Calculated properties

Calculations on hafnium zinc nitride (Hf3Zn3N) [Fd-3m, No. 227] with r2SCAN yield an average linear thermal expansion coefficient at 300 K of 10.1 ppm/°C, an average linear CTE (300–1000 K) of 10.9 ppm/°C, a fully quasi-harmonic thermal expansion coefficient at 300 K of 10.6 ppm/°C, an electronic thermal expansion coefficient αel of 0.2 ppm/°C, a Gruneisen constant at 300 K of 1.75 and a (∂P/∂T)_V at 300 K of 4.4 MPa/K. With r2SCAN+U, we obtain for magnesium titanium oxide (MgTi2O4) [I41/a, No. 88] an average linear thermal expansion coefficient at 300 K of 5.3 ppm/°C, an average linear CTE (300–1000 K) of 6.9 ppm/°C, a fully quasi-harmonic thermal expansion coefficient at 300 K of 5.4 ppm/°C, a Gruneisen constant at 300 K of 0.92, a (∂P/∂T)_V at 300 K of 2.5 MPa/K and a zero-point volume expansion of 0.75 % of volume. With r2SCAN+rVV10, we obtain for Sb4Te3 [R-3m, No. 166] an average linear thermal expansion coefficient at 300 K of 15.2 ppm/°C, a fully quasi-harmonic thermal expansion coefficient at 300 K of 18.7 ppm/°C, an electronic thermal expansion coefficient αel of -0.1 ppm/°C, a Gruneisen constant at 300 K of 1.10, a (∂P/∂T)_V at 300 K of 1.4 MPa/K and a zero-point volume expansion of 0.24 % of volume. Calculations on Nb2GaC MAX phase [P63/mmc] with r2SCAN yield an average linear thermal expansion coefficient at 300 K of 6.9 ppm/°C, an average linear CTE (300–1000 K) of 7.7 ppm/°C, a fully quasi-harmonic thermal expansion coefficient at 300 K of 7.1 ppm/°C, an electronic thermal expansion coefficient αel of 0.1 ppm/°C, a Gruneisen constant at 300 K of 1.58 and a (∂P/∂T)_V at 300 K of 3.8 MPa/K. With r2SCAN, we obtain for Be2Ge2AsP3 [C2, No. 5] an average linear thermal expansion coefficient at 300 K of 5.4 ppm/°C, an average linear CTE (300–1000 K) of 6.9 ppm/°C, a fully quasi-harmonic thermal expansion coefficient at 300 K of 5.5 ppm/°C, a Gruneisen constant at 300 K of 0.75, a (∂P/∂T)_V at 300 K of 1.4 MPa/K and a zero-point volume expansion of 0.70 % of volume. With r2SCAN, we obtain for indium gallium nitride (InGa7N8) [Cm, No. 8] an average linear thermal expansion coefficient at 300 K of 4.0 ppm/°C, an average linear CTE (300–1000 K) of 5.5 ppm/°C, a fully quasi-harmonic thermal expansion coefficient at 300 K of 4.1 ppm/°C, a Gruneisen constant at 300 K of 0.88, a (∂P/∂T)_V at 300 K of 2.2 MPa/K and a zero-point volume expansion of 0.68 % of volume. Calculations on calcite-type indium borate [R-3c, No. 167] with r2SCAN yield an average linear thermal expansion coefficient at 300 K of 4.9 ppm/°C, an average linear CTE (300–1000 K) of 6.2 ppm/°C, a fully quasi-harmonic thermal expansion coefficient at 300 K of 5.0 ppm/°C, a Gruneisen constant at 300 K of 0.96, a (∂P/∂T)_V at 300 K of 2.4 MPa/K and a zero-point volume expansion of 0.72 % of volume. When Ge (Fd-3m) is measured, the linear thermal expansion coefficient is 5.8 10⁻⁶/K (p-type) and the Grüneisen parameter is 0.8 (thermal Grüneisen parameter). With r2SCAN, we obtain for Ge (germanium) an average linear thermal expansion coefficient at 300 K of 6.4 ppm/°C, an average linear CTE (300–1000 K) of 7.0 ppm/°C, a fully quasi-harmonic thermal expansion coefficient at 300 K of 6.6 ppm/°C, a Gruneisen constant at 300 K of 0.81, a (∂P/∂T)_V at 300 K of 1.3 MPa/K and a zero-point volume expansion of 0.38 % of volume. With r2SCAN, we obtain for Ti7SiN8 [Fm-3m, No. 225] an average linear thermal expansion coefficient at 300 K of 8.4 ppm/°C, an average linear CTE (300–1000 K) of 10.3 ppm/°C, a fully quasi-harmonic thermal expansion coefficient at 300 K of 8.9 ppm/°C, an electronic thermal expansion coefficient αel of 0.2 ppm/°C, a Gruneisen constant at 300 K of 2.10 and a (∂P/∂T)_V at 300 K of 7.0 MPa/K. Measurements on CdSiP2 (I-42d) find a linear thermal expansion coefficient of 0 10⁻⁶/K (along c, 300 to 570 K). With r2SCAN, we obtain for chalcopyrite cadmium silicon phosphide an average linear thermal expansion coefficient at 300 K of 5.1 ppm/°C, an average linear CTE (300–1000 K) of 6.1 ppm/°C, a fully quasi-harmonic thermal expansion coefficient at 300 K of 5.2 ppm/°C, a Gruneisen constant at 300 K of 0.75, a (∂P/∂T)_V at 300 K of 1.3 MPa/K and a zero-point volume expansion of 0.49 % of volume. With r2SCAN, we obtain for chalcopyrite copper indium sulfide [I-42d, No. 122] an average linear thermal expansion coefficient at 300 K of 9.1 ppm/°C, an average linear CTE (300–1000 K) of 9.9 ppm/°C, a fully quasi-harmonic thermal expansion coefficient at 300 K of 9.6 ppm/°C, a Gruneisen constant at 300 K of 1.10, a (∂P/∂T)_V at 300 K of 2.0 MPa/K and a zero-point volume expansion of 0.55 % of volume. Experimentally, BaBiO(BO3) (phase not stated) has a linear thermal expansion coefficient of 11 10⁻⁶/K (polycrystal, crystallized glass sample). With r2SCAN, we obtain for BaBiO(BO3) [Pnma, No. 62] an average linear thermal expansion coefficient at 300 K of 16.2 ppm/°C, a fully quasi-harmonic thermal expansion coefficient at 300 K of 18.4 ppm/°C, a Gruneisen constant at 300 K of 1.22, a (∂P/∂T)_V at 300 K of 2.4 MPa/K, a zero-point volume expansion of 0.68 % of volume and an equilibrium volume at 300 K of 15.73 Å^3/atom. Experimentally, MgGeO3 (R-3) has a linear thermal expansion coefficient of 7.77 10⁻⁶/K (333 K, X-ray powder diffraction). Calculations on ilmenite-type magnesium metagermanate [R-3, No. 148] with r2SCAN yield an average linear thermal expansion coefficient at 300 K of 7.4 ppm/°C, an average linear CTE (300–1000 K) of 9.3 ppm/°C, a fully quasi-harmonic thermal expansion coefficient at 300 K of 7.6 ppm/°C, a Gruneisen constant at 300 K of 1.33, a (∂P/∂T)_V at 300 K of 4.0 MPa/K and a zero-point volume expansion of 0.92 % of volume. Calculations on perovskite YTiO3 [Pnma] with r2SCAN+U yield an average linear thermal expansion coefficient at 300 K of 9.6 ppm/°C, an average linear CTE (300–1000 K) of 11.0 ppm/°C, a fully quasi-harmonic thermal expansion coefficient at 300 K of 10.1 ppm/°C, a Gruneisen constant at 300 K of 1.83, a (∂P/∂T)_V at 300 K of 5.2 MPa/K and a zero-point volume expansion of 0.77 % of volume. Experimentally, Co (Fm-3m) has a linear thermal expansion coefficient of 12.3 10⁻⁶/K (cubic, 298 K). Experimentally, Co (P63/mmc) has a Grüneisen parameter of 1.87 (298 K, from expansion, compressibility and heat capacity). Calculations on face-centered cubic cobalt with r2SCAN yield an average linear thermal expansion coefficient at 300 K of 8.5 ppm/°C, an average linear CTE (300–1000 K) of 9.0 ppm/°C, a fully quasi-harmonic thermal expansion coefficient at 300 K of 8.9 ppm/°C, an electronic thermal expansion coefficient αel of -0.1 ppm/°C, a Gruneisen constant at 300 K of 1.47 and a (∂P/∂T)_V at 300 K of 5.2 MPa/K. Experimentally, SrRuO3 (Pnma) has a linear thermal expansion coefficient of 10.3 10⁻⁶/K (mean coefficient, undoped, dilatometry and HT-XRD). Calculations on orthorhombic perovskite SRO with r2SCAN yield an average linear thermal expansion coefficient at 300 K of 8.3 ppm/°C, an average linear CTE (300–1000 K) of 9.8 ppm/°C, a fully quasi-harmonic thermal expansion coefficient at 300 K of 8.7 ppm/°C, an electronic thermal expansion coefficient αel of 0.1 ppm/°C, a Gruneisen constant at 300 K of 1.63 and a (∂P/∂T)_V at 300 K of 4.6 MPa/K. With r2SCAN+U, we obtain for magnesium nickel oxide (MgNi2O4) [I41/a, No. 88] an average linear thermal expansion coefficient at 300 K of 6.3 ppm/°C, an average linear CTE (300–1000 K) of 8.1 ppm/°C, a fully quasi-harmonic thermal expansion coefficient at 300 K of 6.4 ppm/°C, a Gruneisen constant at 300 K of 1.06, a (∂P/∂T)_V at 300 K of 3.2 MPa/K and a zero-point volume expansion of 0.89 % of volume. Calculations on copper indium gallium selenide (Cu2InGaSe4) [I-4, No. 82] with r2SCAN yield an average linear thermal expansion coefficient at 300 K of 9.4 ppm/°C, an average linear CTE (300–1000 K) of 9.9 ppm/°C, a fully quasi-harmonic thermal expansion coefficient at 300 K of 9.9 ppm/°C, a Gruneisen constant at 300 K of 1.06, a (∂P/∂T)_V at 300 K of 1.8 MPa/K and a zero-point volume expansion of 0.43 % of volume. Calculations on calcium zirconium oxide (Ca2Zr7O16) [R-3, No. 148] with r2SCAN yield an average linear thermal expansion coefficient at 300 K of 8.1 ppm/°C, an average linear CTE (300–1000 K) of 9.4 ppm/°C, a fully quasi-harmonic thermal expansion coefficient at 300 K of 8.4 ppm/°C, a Gruneisen constant at 300 K of 1.71, a (∂P/∂T)_V at 300 K of 4.4 MPa/K and a zero-point volume expansion of 0.68 % of volume. With r2SCAN, we obtain for HfZrO4 (HZO) [Cmmm, No. 65] an average linear thermal expansion coefficient at 300 K of 3.2 ppm/°C, an average linear CTE (300–1000 K) of 4.3 ppm/°C, a fully quasi-harmonic thermal expansion coefficient at 300 K of 3.3 ppm/°C, a Gruneisen constant at 300 K of 0.81, a (∂P/∂T)_V at 300 K of 2.0 MPa/K and a zero-point volume expansion of 0.49 % of volume. Calculations on bismuth niobium oxide (Bi12NbO20) [I23, No. 197] with r2SCAN yield an average linear thermal expansion coefficient at 300 K of 14.4 ppm/°C, an average linear CTE (300–1000 K) of 15.3 ppm/°C, a fully quasi-harmonic thermal expansion coefficient at 300 K of 15.7 ppm/°C, an electronic thermal expansion coefficient αel of 0.1 ppm/°C, a Gruneisen constant at 300 K of 1.07 and a (∂P/∂T)_V at 300 K of 2.3 MPa/K. When GeSe2 (amorphous) is measured, the linear thermal expansion coefficient is 16 10⁻⁶/K (300 to 500 K, glass, below Tg). With r2SCAN+rVV10, we obtain for GeSe2 [Fdd2] an average linear thermal expansion coefficient at 300 K of 11.7 ppm/°C, an average linear CTE (300–1000 K) of 12.0 ppm/°C, a fully quasi-harmonic thermal expansion coefficient at 300 K of 12.6 ppm/°C, a Gruneisen constant at 300 K of 0.52, a (∂P/∂T)_V at 300 K of 0.69 MPa/K and a zero-point volume expansion of 0.30 % of volume. In experiments on Li2O2 (P63/mmc), the volume is 8.37 Å³/atom (diffraction). With r2SCAN, we obtain for Föppl-structure lithium peroxide an average linear thermal expansion coefficient at 300 K of 26.0 ppm/°C, a fully quasi-harmonic thermal expansion coefficient at 300 K of 30.0 ppm/°C, a Gruneisen constant at 300 K of 1.55, a (∂P/∂T)_V at 300 K of 5.9 MPa/K, a zero-point volume expansion of 2.33 % of volume and an equilibrium volume at 300 K of 8.25 Å^3/atom. Calculations on GeTa2O6 [Cc] with r2SCAN yield an average linear thermal expansion coefficient at 300 K of 3.4 ppm/°C, an average linear CTE (300–1000 K) of 4.5 ppm/°C, a fully quasi-harmonic thermal expansion coefficient at 300 K of 3.5 ppm/°C, a Gruneisen constant at 300 K of 0.50, a (∂P/∂T)_V at 300 K of 1.2 MPa/K and a zero-point volume expansion of 0.50 % of volume. With r2SCAN, we obtain for columbite-type calcium metaniobate an average linear thermal expansion coefficient at 300 K of 8.5 ppm/°C, an average linear CTE (300–1000 K) of 9.7 ppm/°C, a fully quasi-harmonic thermal expansion coefficient at 300 K of 8.8 ppm/°C, a Gruneisen constant at 300 K of 1.00, a (∂P/∂T)_V at 300 K of 2.5 MPa/K and a zero-point volume expansion of 0.68 % of volume. With r2SCAN, we obtain for full-Heusler Ni2HfSn an average linear thermal expansion coefficient at 300 K of 13.4 ppm/°C, an average linear CTE (300–1000 K) of 13.8 ppm/°C, a fully quasi-harmonic thermal expansion coefficient at 300 K of 14.8 ppm/°C, an electronic thermal expansion coefficient αel of 0.1 ppm/°C, a Gruneisen constant at 300 K of 2.50 and a (∂P/∂T)_V at 300 K of 6.7 MPa/K. Experiment gives Sr2TiO4 (I4/mmm) a linear thermal expansion coefficient of 12.7 10⁻⁶/K (K2NiF4 type, along c, 298 to 1273 K). With r2SCAN, we obtain for Ruddlesden-Popper strontium orthotitanate [I4/mmm, No. 139] an average linear thermal expansion coefficient at 300 K of 11.1 ppm/°C, an average linear CTE (300–1000 K) of 12.3 ppm/°C, a fully quasi-harmonic thermal expansion coefficient at 300 K of 11.8 ppm/°C, a Gruneisen constant at 300 K of 1.80, a (∂P/∂T)_V at 300 K of 4.5 MPa/K and a zero-point volume expansion of 0.71 % of volume. Calculations on hafnium germanide (Hf5Ge3) [P63/mcm, No. 193] with r2SCAN yield an average linear thermal expansion coefficient at 300 K of 7.8 ppm/°C, an average linear CTE (300–1000 K) of 8.2 ppm/°C, a fully quasi-harmonic thermal expansion coefficient at 300 K of 8.2 ppm/°C, a Gruneisen constant at 300 K of 1.56, a (∂P/∂T)_V at 300 K of 3.3 MPa/K and a zero-point volume expansion of 0.26 % of volume. Calculations on stannite Cu2ZnGeTe4 with r2SCAN+rVV10 yield an average linear thermal expansion coefficient at 300 K of 9.6 ppm/°C, an average linear CTE (300–1000 K) of 10.1 ppm/°C, a fully quasi-harmonic thermal expansion coefficient at 300 K of 10.1 ppm/°C, an electronic thermal expansion coefficient αel of 0.1 ppm/°C, a Gruneisen constant at 300 K of 1.08 and a (∂P/∂T)_V at 300 K of 1.6 MPa/K. Calculations on cobalt nickel silicide (Co3NiSi8) [Pm-3m, No. 221] with r2SCAN yield an average linear thermal expansion coefficient at 300 K of 8.1 ppm/°C, an average linear CTE (300–1000 K) of 9.3 ppm/°C, a fully quasi-harmonic thermal expansion coefficient at 300 K of 8.4 ppm/°C, a Gruneisen constant at 300 K of 1.66, a (∂P/∂T)_V at 300 K of 4.6 MPa/K and a zero-point volume expansion of 0.64 % of volume. In the lab, Sb (R-3m) shows a linear thermal expansion coefficient of 10.88 10⁻⁶/K (rhombohedral) and a Grüneisen parameter of 0.92 (trigonal, 298 K). Calculations on rhombohedral Sb [R-3m] with r2SCAN+rVV10 yield an average linear thermal expansion coefficient at 300 K of 12.0 ppm/°C, a fully quasi-harmonic thermal expansion coefficient at 300 K of 13.3 ppm/°C, an electronic thermal expansion coefficient αel of -0.2 ppm/°C, a Gruneisen constant at 300 K of 0.94, a (∂P/∂T)_V at 300 K of 1.2 MPa/K and a zero-point volume expansion of 0.20 % of volume. In experiments on B (phase not stated), the linear thermal expansion coefficient is 5 10⁻⁶/K (273 to 373 K). In experiments on B (β, rhombohedral, R-3m), the Grüneisen parameter is 1 (high-temperature value, thermal expansion). Calculations on alpha-B [R-3m] with r2SCAN yield an average linear thermal expansion coefficient at 300 K of 3.6 ppm/°C, an average linear CTE (300–1000 K) of 6.4 ppm/°C, a fully quasi-harmonic thermal expansion coefficient at 300 K of 3.6 ppm/°C, a Gruneisen constant at 300 K of 0.89, a (∂P/∂T)_V at 300 K of 2.2 MPa/K and a zero-point volume expansion of 1.28 % of volume.